Calculated properties

wurtzite zinc sulfide in P6₃mc by PW91 → reciprocal of the direction-averaged inverse hole effective mass 0.438 m₀ [measured: hole mass = 0.49 m_e (in the basal plane, top)]
Ag₃Fe₃Ga₂ in Pmmm, +1.12% [010]/[001] shear strain by PBE → calculated band gap 0.0 eV
GeSnTe₂ in Cm by PBEsol → calculated band gap 0.2 eV
Cs₂S₂Zn in Ibam, +3% biaxial strain parallel to (001) by LDA → volume per atom 31 Å3/atom
monoclinic yttrium niobate, +2.25% uniaxial strain parallel to [001] by vdW-DF (remark: doubtful: this method may have relaxed the cell to another structure than the given one) → calculated lowest direct bandgap 3.647 eV [measured: unstrained YNbO4 (C2/c): band gap = 4.1 eV]
MgZn3O4 in P3m1, -2% biaxial strain in the (0001) plane by PBEsol → softest optical mode frequency at q = 0 (negative if unstable) 69.18 cm⁻¹
Pt₂SSe₃, 2D form, biaxial strain ε∥ = -2% by PBE (remark: doubtful) → valence band maximum below the vacuum level 5.5 eV
In2TeS in Fmmm by AM05 (remark: doubtful: it includes the strain energy of another functional's geometry) → enthalpy of formation -0.3 eV/atom
chalcopyrite CuSe₂Tl, -2.25% biaxial strain parallel to (110) by SCAN → volume per atom 25 Å3/atom [measured: unstrained CuSe2Tl (I-42d): volume = 24.81 Å³/atom (diffraction)]
CuPt-type AsGa₂Sb by PET-MAD-S 1.6 (machine-learned potential) → volume per atom 26 Å3/atom
Ge₃Hf₃N₈ in R3 by PET-OMat-S (machine-learned potential) → bulk modulus K 147 GPa
C₅Si₄Sn in Cm, -0.5% uniaxial strain parallel to [010] by PBEsol → calculated lowest direct bandgap 1.251 eV